First-principles data

Formula  Symmetry  System  measured  Method  Result
alpha-TeO2  P41212, #92  +1% equibiaxial strain in (001)  unstrained TeO2 (α (paratellurite), P41212): a = 4.812, c = 7.616 Å (Guinier X-ray powder diffraction), density = 6 g/cm³ (single crystal)  HSE06  unit-cell edge length a 4.911 Å; c lattice constant 7.667 Å; ρ 5.733 g/cm³; mean nearest-neighbor separation 1.868 Å; shortest bond length from O to its first coordination sphere 1.868 Å; maximum first-shell O–neighbour separation r_max 2.120 Å
HfZr3Si8  Pm  -  -  PBEsol  average DOS within approximately ±0.4 eV of the Fermi level 0.263 states/eV per atom; energy relative to the Cm ordering 0.068 meV/atom
C6H4N2O4  P21/c, #14  under 1.5 GPa pressure  C6H4N2O4 (P21/c): a = 5.684 Å (single crystal, single-crystal diffraction, on the paper's own axes)  HSE06+D3  unit-cell edge length a 5.450 Å; lattice constant b 5.324 Å; c lattice constant 11.62 Å; ρ 1.819 g/cm³; mean nearest-neighbor separation 1.170 Å; shortest bond length from O to its first coordination sphere 1.221 Å
In6S2Se2Te5  C2/m, #12  -  -  r2SCAN+D3(BJ)  average DOS within approximately ±0.4 eV of the Fermi level 0.209 states/eV per atom
HfZrC2  P4/mmm, #123  -  -  PBEsol  frequency of the lowest Γ-point optical mode (negative values denote imaginary frequencies) 185.5 cm^-1
TlC4O2F2  P-1, #2  [010] axis strained uniaxially by -0.75%  -  B3PW91  computed bandgap 4.33 eV
RhSn  Pnma, #62  -2.4% equibiaxial strain in (100)  -  r2SCAN  maximum first-shell Rh–neighbour separation r_max 3.035 Å; ε_⊥ (normal to the (100) plane) 2.514 %
C7H3ClN2O2  P-1, #2  under 3 GPa pressure  C7H3ClN2O2 (P-1) at ambient pressure: volume = 12.91 Å³/atom (294 K, diffraction)  rVV10  average volume per atom 10.5 Å³/atom
Ti2Fe2Co2AlGa  P-4m2, #115  lattice fixed to that of Ti2Fe2Ir2AlGa  -  HSEsol  computed smallest valence-to-conduction band gap at the same k-point 1.109 eV
WMnFeGa  P-43m  -  -  AM05  energy relative to the F-43m ordering 23.12 meV/atom
TiMo4Al  C2/m, #12  -  -  EAM (force field)  average volume per atom 16.1 Å³/atom
Au2ZnSiS4  Pc, #7  -  -  HSE06  computed smallest valence-to-conduction band gap at the same k-point 3.183 eV
ZrCo5  F-43m, #216  -  -  HSEsol  computed bandgap 0.00 eV
Ge7Si2C  R3m, #160  -  -  PET-MAD-S 1.6 (machine-learned potential)  average volume per atom 19.9 Å³/atom
CaBi2ZrO6  R3  -  -  MVS  computed bandgap 3.70 eV
Fe9Ge  C2/m, #12  ferromagnetically ordered  -  r2SCAN  magnetization M 2.24 μB/atom
Li2Ga2Se3Te  C2, #5  -  -  HSE06  average volume per atom 24.9 Å³/atom
Mg2ScVO6  R3  -  -  GW (G₀W₀@HSE06)  computed smallest valence-to-conduction band gap at the same k-point 4.678 eV
LaAgSbF  P4/nmm, #129  [001] axis strained uniaxially by -2%  -  HSE06  computed smallest valence-to-conduction band gap at the same k-point 0.280 eV
Sn2Ge5Se3Te4  Cm, #8  +1% equibiaxial strain in (100)  -  HSE06  computed bandgap 0.24 eV
SbP3Se6  P21/m, #11  -  -  GW (G₀W₀@HSE06)  computed bandgap 0.74 eV
Mn4P3  C2/m, #12  under 3 GPa pressure  -  HSE06  average DOS within approximately ±0.4 eV of the Fermi level 0.343 states/eV per atom; spin polarization near E_F -25.58 %; largest single-site spin moment (m_max) 3.602 Bohr magnetons
PbSnO3  I4/mcm, #140  -  PbSnO3 (Fd-3m): volume = 15.39 Å³/atom (diffraction)  AM05  average volume per atom 13.8 Å³/atom
C6H8N2O2  P21/c  at 4 GPa  -  rVV10  CBM effective mass 2.21 m_0